DFT results

We ran rev-vdW-DF2 on a (110) slab of AlCu (C2/m, monoclinic) (outer planes as cut: Al/Al/Cu/Al at depths of 0.0/0.5/0.9/1.3 Å, axes: 12.1 × 4.1 × 6.9 Å) (remark: not checked against measurements) and found that its work function Φ is 4.56 eV.
When a (103) slab of ZrAl₃ (zirconium trialuminide) (I4/mmm, tetragonal) (outer planes as cut: Al/Zr/Al/Al at depths of 0.0/0.5/0.8/1.2 Å, axes: 4.0 × 4.0 × 17.3 Å) is calculated with r²SCAN+rVV10//rev-vdW-DF2 (remark: not checked against measurements), the work function Φ is 4.29 eV. Experiment gives ZrAl3 (phase not stated) a work function of 3.31 eV (1400 K, approximate).
We ran rev-vdW-DF2 on the (201) surface of RhSi (Pnma) (outer planes as cut: RhSi/RhSi/Rh/Si at depths of 0.0/1.0/1.3/1.6 Å, axes: 5.6 × 3.1 × 6.4 Å) (remark: not checked against measurements) and found that its work function Φ is 4.89 eV.
When a (335) slab of Al (aluminum) (Fm-3m, cubic) (unreconstructed, vicinal to (111)) is calculated with PBEsol (remark: not checked against measurements), the work function Φ is 4.19 eV. Experiment gives Al (Fm-3m) a work function of 4.08 eV (approximate, electrode metal).
We ran LDA on rescaled PBEsol geometries on the (3 2 -3) surface of WSi2 (C11b structure, unreconstructed, vicinal to (110)) (remark: not checked against measurements) and found that its work function Φ is 4.60 eV.
When a (301) slab of RuAl (ruthenium aluminide) (Pm-3m, cubic) (unreconstructed, vicinal to Al-ended (100), second lowest-energy edge termination in PBEsol at midway chemical potentials, whose least coordinated atom is Al with 8 neighbours, with 0.5 fewer Al atoms per period than the crystal and its terraces would have) is calculated with PBEsol (remark: not checked against measurements), the work function Φ is 4.05 eV.
We ran PBEsol on a (430) slab of NiAl (nickel monoaluminide) (Pm-3m, cubic) (unreconstructed, vicinal to (110), second lowest-energy edge termination in PBEsol at midway chemical potentials, whose least coordinated atom is Ni with 8 neighbours, with 0.5 fewer Al atoms per period than the crystal and its terraces would have) (remark: not checked against measurements) and found that its work function Φ is 4.73 eV. In experiments on NiAl (CsCl structure (B2), Pm-3m), the work function is 4.81 eV ((110) face, photoemission low-energy cutoff).
We ran rev-vdW-DF2 on a (001) slab of Al₃Ti (titanium trialuminide) (I4/mmm, tetragonal) (outer planes as cut: AlTi/Al2/AlTi/Al2 at depths of 0.0/2.2/4.3/6.5 Å, axes: 3.8 × 3.8 × 8.6 Å) (remark: not checked against measurements) and found that its work function Φ is 4.45 eV.
We ran RPBE//rev-vdW-DF2 on a (10-11) slab of Al₅W (P6₃22, hexagonal) (outer planes as cut: Al/Al/W/Al at depths of 0.0/0.3/0.6/1.0 Å) (remark: not checked against measurements) and found that its work function Φ is 4.01 eV.
When a (111) slab of NiSi (nickel monosilicide) (Pnma, orthorhombic) (outer planes as cut: Si/Ni/Ni/Si at depths of 0.0/0.7/1.0/1.7 Å, axes: 5.2 × 3.4 × 5.6 Å) is calculated with optB88-vdW//rev-vdW-DF2 (remark: not checked against measurements; the surface reconstructs far from this termination), the work function Φ is 4.95 eV. In the lab, NiSi (Pnma) shows a work function of 4.82 eV.
When a (110) slab of AlIr (Pm-3m, cubic) is calculated with optB88-vdW//rev-vdW-DF2 (remark: not checked against measurements), the work function Φ is 5.18 eV.
When Cu(100) surface alloy with 25 at.% Pt in the outermost layer is calculated with RPBE (remark: the added element's arrangement is assumed), the work function Φ is 4.68 eV.
We ran RPBE//rev-vdW-DF2 on a (210) slab of CoSi₂ (cobalt disilicide) (Fm-3m, cubic) (outer planes as cut: Si2/Co/Si2/Co at depths of 0.0/0.6/1.2/1.8 Å) (remark: not checked against measurements) and found that its work function Φ is 4.84 eV. As measured, CoSi2 (Fm-3m) has a work function of 4.55 eV (polycrystal).
We ran PBEsol on Ta(110) under 3% of biaxial tension and found that its work function Φ is 4.77 eV.
We ran r²SCAN+rVV10//rev-vdW-DF2 on a (210) slab of TiSi (titanium monosilicide) (Pnma, orthorhombic) (outer planes as cut: Ti2/Ti2/Si2/Si2 at depths of 0.0/0.5/0.6/2.3 Å, axes: 6.5 × 3.6 × 5.0 Å) (remark: not checked against measurements) and found that its work function Φ is 3.52 eV.
When the (110) surface of Mo5Si3 (I4/mcm) (outer planes as cut: Mo2/Si/Mo2/Si2 at depths of 0.0/0.9/1.0/2.1 Å, axes: 9.7 × 9.7 × 4.9 Å) is calculated with rev-vdW-DF2 (remark: not checked against measurements), the work function Φ is 4.62 eV.